crystal; space group; case; functional; result; experiment
BeO; P63/m, #176; pressure: 1.5 GPa; HSE06; calculated minimum direct band gap 8.368 eV; BeO (P63mc) at ambient pressure: band gap = 10.6 eV
LaYV2O8; I-4, #82; ε_biax = -3% in the (100) plane; AM05; calculated minimum direct band gap 2.822 eV; -
InGa6As5Sb2; Imm2, #44; (001) in-plane biaxial strain of +2%, no out-of-plane cell relaxation; HSEsol; "calculated minimum direct band gap 0.354 eV; E_strain 9.185 meV/atom; average in-plane stress (σxx + σyy)/2 (tensile > 0) 2.859 GPa"; -
CaBi2ZrO6; R3, #146; pressure: 6 GPa; r2SCAN; calculated minimum direct band gap 3.642 eV; -
In2SSeTe; Cm, #8; -; DD-RSH-CAM; calculated minimum direct band gap 1.562 eV; -
Hf2ZrSSe5; P3m1, #156; -; HSE06+D3(BJ); "calculated minimum direct band gap 1.776 eV; hole eff. mass (directional harmonic avg.) 0.299 m₀"; -
Ga2AlSb3; Pmm2; -; WC; calculated minimum direct band gap 0.333 eV; -
Mg3NSb; Pm-3m; at 6 GPa; PBEsol0; calculated minimum direct band gap 2.197 eV; Mg3NSb (Pm-3m): smallest direct gap = 1.3 eV (film, 295 K, optical absorption onset)
In4AlP5; I-4; -; GW (G₀W₀@HSE06); calculated minimum direct band gap 2.000 eV; Al0.2In0.8P (P63mc): band gap = 1.8 eV (nanostructure, 300 K, broad cathodoluminescence peak assigned to the shell)
SnGe4Si; Imm2; at 3 GPa; HSE06; calculated minimum direct band gap 0.659 eV; -
ordered Mg0.5Zn0.5O; R-3m, #166; -; HSE12; calculated minimum direct band gap 5.353 eV; Mg0.5Zn0.5O (alloy, P63mc): band gap = 4.5 eV (film)
ordered Cd0.25Hg0.5Zn0.25Te; P-4m2, #115; ε_biax = -1% in the (110) plane; r2SCAN; calculated minimum direct band gap 0.354 eV; -
RbLiWO4; I-4, #82; constrained to the CsLiWO4 lattice; B3PW91; calculated minimum direct band gap 6.554 eV; -
ordered In0.4Al0.6P; I-4m2, #119; constrained to the In2Al3As5 lattice; HSE06; calculated minimum direct band gap 2.055 eV; -
CuAu-ordered GaP0.5As0.5; -; -; HSE06; calculated minimum direct band gap 1.989 eV; GaP0.5As0.5 (alloy, F-43m): smallest direct gap = 2.04 eV (polycrystal, 1e+17 carriers per cm³, 300 K, electroreflectance)
NaTaN2; I-42d, #122; -; r2SCAN; calculated minimum direct band gap 3.167 eV; -
KAg2PSe4; I-42m, #121; -; CAM-B3LYP+SOC; calculated minimum direct band gap 4.926 eV; -
Ga3AlP3Sb; R3m; on the lattice of Ga3AlAs3Sb; HISS; calculated minimum direct band gap 0.842 eV; -
MgZn5S3Se3; P3m1, #156; -; HSE06; calculated minimum direct band gap 2.802 eV; -
SrCuYS3; Cmcm; -; HSE06; calculated minimum direct band gap 2.516 eV; -
Sc5InYN7; R3m, #160; -; HISS; calculated minimum direct band gap 2.785 eV; -
ordered CdSe0.5Te0.5; Pmc21, #26; -; HSE06; calculated minimum direct band gap 1.526 eV; -
Ca2MgTe2S; Immm, #71; -; DD-r2SCANH; calculated minimum direct band gap 3.350 eV; -
Ca2AlTaO6; Fm-3m, #225; constrained to the Sr2AlTaO6 lattice; PBEsol; calculated minimum direct band gap 3.547 eV; -
HfZrTiSe6; P312, #149; -; r2SCAN+D3(BJ); calculated minimum direct band gap 0.858 eV; -
ordered GaMo0.5W0.5O4F; P-4m2, #115; under uniaxial strain of +0.8% in the [100] direction; DSH; calculated minimum direct band gap 6.759 eV; -
ordered In0.5Al0.5Cl3; C2, #5; -; M06-SX; calculated minimum direct band gap 5.820 eV; -
t-ZrO2; -; -; DD-RSH-CAM+SOC; calculated minimum direct band gap 6.898 eV; ZrO2 (tetragonal, P42/nmc): smallest direct gap = 5.87 eV (film, nanostructure, 5 nm layers in Al2O3 nanolaminate, Al2O3 absorption subtracted, optical transmission and reflection)
K3Au3P2; R-3m, #166; -; r2SCAN+D4; calculated minimum direct band gap 1.425 eV; -
ordered Sn0.125Si0.875; R3m, #160; -; HSE06; calculated minimum direct band gap 0.993 eV; -
In3Ga2AlP6; C222, #21; -; r2SCANh; calculated minimum direct band gap 2.120 eV; -
B2NP; R3m, #160; -; HSE06; "calculated minimum direct band gap 2.280 eV; Hill-averaged shear modulus GH 197.0 GPa; Young's modulus E in the Hill approximation 461.5 GPa; C11 464.4 GPa; C12 116.7 GPa; C13 77.96 GPa"; -